Co5Si2 (space group C2/m) | DFT-r2SCAN | max. atomic moment: 1.96 μ_B | Js: 1.08 T | modulus of the electron spin polarization P(EF): 24 % | energy change from FM to the most stable non-FM ordering: 64 meV per magnetic atom
YMnSi (space group P4/nmm) | DFT-r2SCAN | max. atomic moment: 3.59 μ_B | Js: 0.00 T | modulus of the electron spin polarization P(EF): 0.0 % | energy change from FM to the most stable non-FM ordering: -164 meV per magnetic atom
Be3Co2S5 (space group I-4m2) | DFT-r2SCAN | max. atomic moment: 2.15 μ_B | Js: 0.00 T | energy change from FM to the most stable non-FM ordering: -190 meV per magnetic atom
BeMo2O4 (space group Fd-3m) | DFT-r2SCAN | max. atomic moment: 0.68 μ_B | Js: 0.00 T | modulus of the electron spin polarization P(EF): 0.0 % | energy change from FM to the most stable non-FM ordering: -54 meV per magnetic atom
PrMnSiH (space group P4/nmm) | DFT-r2SCAN (remark: 4f moments left out) | max. atomic moment: 3.56 μ_B | Js: 0.00 T | modulus of the electron spin polarization P(EF): 0.0 % | energy change from FM to the most stable non-FM ordering: -230 meV per magnetic atom
MnFeCo2 (space group Fm-3m) | DFT-r2SCAN | max. atomic moment: 3.15 μ_B | Js: 2.31 T | modulus of the electron spin polarization P(EF): 21 % | energy change from FM to the most stable non-FM ordering: 244 meV per magnetic atom
NdMnSiF (space group P4/nmm) | DFT-r2SCAN (remark: 4f moments left out) | max. atomic moment: 3.54 μ_B | Js: 0.00 T | modulus of the electron spin polarization P(EF): 0.0 % | energy change from FM to the most stable non-FM ordering: -171 meV per magnetic atom
Mn2CoAl (space group Fm-3m) | DFT-r2SCAN | max. atomic moment: 3.37 μ_B | Js: 1.87 T | modulus of the electron spin polarization P(EF): 9 % | energy change from FM to the most stable non-FM ordering: 103 meV per magnetic atom [experiment: Mn2CoAl (F-43m): saturation moment per atom 0.4825 μB (polycrystal, spontaneous magnetisation from isotherms at 2 K up to 10 T)]
Mn5FeZn2C2 (space group P4/mmm) | DFT-r2SCAN | max. atomic moment: 3.12 μ_B | Js: 1.42 T | modulus of the electron spin polarization P(EF): 12 % | energy change from FM to the most stable non-FM ordering: -13.1 meV per magnetic atom
B2 MnRh | DFT-r2SCAN (remark: the magnetic order is undecided) | max. atomic moment: 3.89 μ_B | Js: 0.00 T | modulus of the electron spin polarization P(EF): 0.0 % | energy change from FM to the most stable non-FM ordering: -0.6 meV per magnetic atom [experiment: MnRh (tetragonal CuAu (L1_0) type, P4/mmm): ordered moment 2.3 μB (for Mn, 77 K, neutron diffraction)]
YMnAsO (space group P4/nmm) | r2SCAN+rVV10 | max. atomic moment: 3.93 μ_B | Js: 0.00 T | energy change from FM to the most stable non-FM ordering: -447 meV per magnetic atom
Sr2Mn3FeAs4 (space group Cm) | DFT-r2SCAN | max. atomic moment: 4.07 μ_B | Js: 0.00 T | energy change from FM to the most stable non-FM ordering: -277 meV per magnetic atom
FeF3 (iron(III) fluoride) (space group P-31c) | r2SCAN+U | max. atomic moment: 4.09 μ_B | Js: 0.00 T | energy change from FM to the most stable non-FM ordering: -122 meV per magnetic atom [experiment: FeF3 (R-3c): saturation magnetisation 0.004 T (300 K, weak ferromagnetic moment); FeF3 (pyrochlore, Fd-3m): ordered moment 3.32 μB (for Fe, neutron diffraction)]
Mn4Ni5Be (space group P4/mmm) | DFT-r2SCAN | max. atomic moment: 3.60 μ_B | Js: 0.00 T | modulus of the electron spin polarization P(EF): 0.0 % | energy change from FM to the most stable non-FM ordering: -57 meV per magnetic atom
Mn6NiZnSn (space group Imm2) | DFT-r2SCAN | max. atomic moment: 3.67 μ_B | Js: 0.00 T | modulus of the electron spin polarization P(EF): 0.0 % | energy change from FM to the most stable non-FM ordering: -144 meV per magnetic atom
NaMn2GaO4 (space group I-42m) | r2SCAN+U | max. atomic moment: 4.04 μ_B | Js: 0.00 T | energy change from FM to the most stable non-FM ordering: -69 meV per magnetic atom